Crystal; Space group; Case; Method; Remark; Result; experiment
half-Heusler YNiBi; -; -; WC; doubtful: the gap is so narrow that the bands may be inverted; directionally averaged hole effective mass (harmonic mean) 0.175 m_0; hole mass = 0.4 m_e (powder, 300 K, density-of-states mass from Seebeck and Hall data)
1T-TaSe2; P-3m1; +1.6% uniaxial strain along [11-20], other dimensions held; HSE06+D3(BJ); without LO-TO splitting; highest optical phonon frequency at Γ 285 cm⁻¹; -
ZrIr2Zn; No. 123; -; HSE12s; -; "density of states N(E) averaged over approximately EF ± 0.2 eV 0.156 states/eV per atom; average vF 5.631 10⁵ m/s; GH 87.77 GPa; aggregate Young's modulus Y (VRH) 232.8 GPa; single-crystal elastic constant C11 302.9 GPa; single-crystal elastic constant C12 157.4 GPa"; -
LiMn3S4F2; No. 164; -; r2SCAN+rVV10; -; E_form -1.54 eV atom⁻¹; -
Fe3RuSi4; Im-3m; -; LDA; -; E_form -0.63 eV atom⁻¹; -
AlNbO4 (aluminum niobate); No. 13; -; LDA; -; electron effective mass m* 1.36 m_0; -
CsCl-type CoFe; -; -3% biaxial strain in the (111) plane, other dimensions held; EAM (force field); -; "strain energy Es 32.45 meV per atom; average in-plane stress (tensile positive) -16.47 GPa"; -
Mg3Cd2HgSe6; P3m1; -; r2SCAN; -; volume per atom 27.7 Å³/atom; -